LDA gives barium monoferrite (BaFe2S4) ([100] axis strained uniaxially by +2%) a highest spin magnetic moment among all atomic sites of 2.547 μB.

HSE06@PBE predicts that cadmium metastannate (No. 155) has a computed E_gap of 1.84 eV. Experimentally, CdSnO3 (Pnma) has a band gap of 3.0 eV (powder).